SevenNet-0 (machine-learned potential) gives monoclinic AlGaIn₂P₂As₂ [Pm] a volume of 24.8 Å^3/atom.
PBE predicts that tetragonal La₂AlFeO₆ (lanthanum aluminum iron oxide) [P4/mmm] has a volume of 11.3 Å^3/atom.
Stillinger-Weber (force field) gives monoclinic Hg₃Zn₅Se₈ (mercury zinc selenide) [Pm] (biaxial ε_∥ = -1%, (001) plane) a volume of 24.4 Å^3/atom.
LDA predicts that hexagonal Ni₂PAs [P6̄m2] (biaxial ε_∥ = +3%, (0001) plane) has a volume of 13.1 Å^3/atom.
SevenNet-0 (machine-learned potential) predicts that monoclinic AuCr₂GaO₄ (gold chromium gallium oxide) [C2/m] (remark: not the ground state) has a volume of 12.0 Å^3/atom.
SevenNet-l3i5 (machine-learned potential) predicts that Ca2BiTaO6 [P21/c] (at 8 GPa) has a volume of 13.3 Å^3/atom.
LDA predicts that hexagonal CdZnS₂ (cadmium zinc sulfide) [P6̄m2] (input structure: Amm2 (No. 38)) has a volume of 21.1 Å^3/atom.
LDA gives layered MnLi₂O₃ [C2/m] (P = 6 GPa) a volume of 7.5 Å^3/atom. In the lab, MnLi2O3 (C2/m) at ambient pressure shows a volume of 8.24 Å³/atom (diffraction).
PBE+D3 predicts that cubic SrHg intermetallic [Pm3̄m] has a volume of 30.9 Å^3/atom. In experiments on it, the volume is 30.93 Å³/atom (diffraction).
PBE predicts that rhombohedral BNbSi₂ [R3m] (P = 8 GPa) has a volume of 13.3 Å^3/atom.
PBEsol gives tetragonal Pb₂HfTiO₆ (lead hafnium titanium oxide) [P4/mmm] a volume of 12.9 Å^3/atom.
PBEsol predicts that monoclinic ZrW₂MoN₄ (zirconium tungsten molybdenum nitride) [P2/m] (-0.8% [100] uniaxial strain) has a volume of 10.3 Å^3/atom.
PET-OMAD-S (machine-learned potential) gives cubic Ta₄C₃N [Pm3̄m] a volume of 10.8 Å^3/atom.
PBEsol predicts that orthorhombic Sn₂SiGeO₈ [Pmmm] (biaxial ε_∥ = +1%, (001) plane) has a volume of 10.7 Å^3/atom.
PBEsol gives In3GaSb4 [P-43m] a volume of 33.1 Å^3/atom.
WC predicts that orthorhombic sodium metasilicate (Na₂SiO₃) [Cmc2₁] (biaxial ε_∥ = +2%, (010) plane) has a volume of 13.2 Å^3/atom. Experimentally, unstrained Na2SiO3 (Cmc21) has a volume of 12.58 Å³/atom (diffraction).
r2SCAN gives ε-iron monosilicide (+2.4% [001] uniaxial strain) a volume of 10.8 Å^3/atom.
PET-MAD-S 1.6 (machine-learned potential) predicts that orthorhombic InGaTe₂ (indium gallium telluride) [I222] has a volume of 31.0 Å^3/atom.
PBEsol predicts that tetragonal Fe₂Pt₃Co₃ intermetallic [P4mm] has a volume of 12.5 Å^3/atom.
MACE-MPA-0 (machine-learned potential) gives LiAg3Rh2O6 [C2/m] (+1.5% uniaxial strain along [001]) a volume of 12.9 Å^3/atom.
PBEsol gives RbCl3 [I4/mmm] a volume of 26.3 Å^3/atom.
GFN1-xTB (tight binding) predicts that monoclinic HfTi₃O₈ (hafnium titanium oxide) [Cm] has a volume of 11.2 Å^3/atom.
PBEsol gives orthorhombic Zn₃SSe₂ [Cmc2₁] a volume of 21.2 Å^3/atom.
MACE-MPA-0 (machine-learned potential) gives trigonal Hf₃Nb₃C₄ (hafnium niobium carbide) [P3m1] a volume of 14.3 Å^3/atom.